DFT results

According to HSE06, ScIrF6 (space group R-3) has a theoretical minimum vertical gap between the valence and conduction bands of 4.30 eV, a theoretical E$_g$^SOC of 3.87 eV and a theoretical minimum vertical band gap in the presence of SOC of 4.02 eV.

According to HSE06, Y$_2$ScN$_3$ (space group #164) has a theoretical minimum vertical gap between the valence and conduction bands of 1.65 eV and a theoretical E$_g$^SOC of 0.98 eV.

At the HSE06 level, Cs$_3$U$_3$SnSe$_8$ (space group #166) shows a theoretical minimum vertical gap between the valence and conduction bands of 0.85 eV.

According to HSE06, ordered CsMg$_{0.5}$Zn$_{0.5}$As (space group #72) has a theoretical minimum vertical gap between the valence and conduction bands of 1.30 eV and a theoretical E$_g$^SOC of 1.17 eV.

At the r2SCAN+rVV10 level, Eu$_2$SI$_2$ (space group #166) shows a theoretical minimum vertical gap between the valence and conduction bands of 0.16 eV and a theoretical E$_g$^SOC of 0.00 eV.

At the HSE06 level, strontium hafnium sulfide (space group #12) shows a theoretical minimum vertical gap between the valence and conduction bands of 2.02 eV, a theoretical E$_g$^SOC of 1.92 eV and a theoretical minimum vertical band gap in the presence of SOC of 2.01 eV.

According to HSE06, NbSbO$_4$ (space group #52) has a theoretical minimum vertical gap between the valence and conduction bands of 3.74 eV, a theoretical E$_g$^SOC of 3.55 eV and a theoretical minimum vertical band gap in the presence of SOC of 3.73 eV. In experiments on NbSbO4 (Pna21), the band gap is 3.1 eV (powder, diffuse reflectance). In experiments on NbSbO4 (Pna21), the band gap is 3.1 eV (powder).

At the HSE06 level, orthorhombic dicalcium silicide shows a theoretical minimum vertical gap between the valence and conduction bands of 0.71 eV and a theoretical E$_g$^SOC of 0.71 eV. When it is measured, the band gap is 0.9 eV (298 K).

According to HSE06, Na$_3$PuBr$_7$ (space group #8) has a theoretical minimum vertical gap between the valence and conduction bands of 1.61 eV.

According to r2SCAN+rVV10, ordered CsK$_{0.5}$Na$_{0.5}$Te (space group #72) has a theoretical minimum vertical gap between the valence and conduction bands of 2.65 eV and a theoretical E$_g$^SOC of 2.34 eV.

According to HSE06, NH4V(NH3)O(PO4) (space group P21) has a theoretical minimum vertical gap between the valence and conduction bands of 4.24 eV.

At the HSE06 level, Cs3Ho3PuS8 (space group R-3m) (remark: 4f levels left out) shows a theoretical minimum vertical gap between the valence and conduction bands of 2.08 eV.